compound & space group & system & functional & remark & electron affinity [eV] & measured \\
\hline
WS2 & P63/mmc & sheet, 3 layers & LDA & - & 4.30 & WS2 (R3m): electron affinity = 3.62 eV (film, 1 layer, inverse photoemission with UPS) \\
chalcopyrite MgSnAs2 (110) surface & I-42d & 8.6 Å slab & LDA & - & 4.41 & - \\
CdMnTe2 (11-20) surface & P-3m1 & 4.1 Å slab & PBEsol & - & 4.65 & - \\
SnPtS2Se2 & Pm & isolated sheet, N = 2 layers & HSE06@PBE & doubtful & 4.28 & - \\
MoSSe & P63mc & isolated sheet, N = 4 layers & PBE+D3(BJ) & doubtful & 3.55 & - \\
ordered Hg0.5Zn0.5Se (11-20) surface & P3m1 & 8.3 Å slab & PBEsol & - & 4.41 & - \\
SnGeSe2 & Pmc21 & sheet, 2 layers & rev-vdW-DF2 & doubtful & 4.16 & - \\
GaAlNP & P3m1 & (11-20) surface, 5.3 Å film & rSCAN & - & 4.44 & - \\
Cd5S2SeTe2 & R3m & (11-20) surface, 4.3 Å film & PBEsol & - & 3.67 & - \\
MgHfTiO5 (100) surface & C2/m & 10.0 Å slab & PBEsol & - & 4.68 & - \\
beta-GaS & P63/mmc & isolated sheet, 1 ML & HSE06@PBE & - & 3.51 & - \\
ordered Hf0.5Zr0.5S2 & C2/m & isolated sheet, N = 2 layers & vdW-DF2 & - & 5.52 & - \\
In2TeSe & - & sheet & PBEsol & doubtful & 4.21 & - \\
Al2O3 (11-20) surface & R3m & 10.6 Å slab & PBE & - & 3.12 & Al2O3 (phase not stated): electron affinity = 1.35 eV \\
WO2 & R3m & sheet, 4 layers & PBE+D3(BJ) & - & 5.00 & - \\
InGaAlP3 (11-20) surface & P3m1 & 4.0 Å slab & PBEsol & - & 3.79 & - \\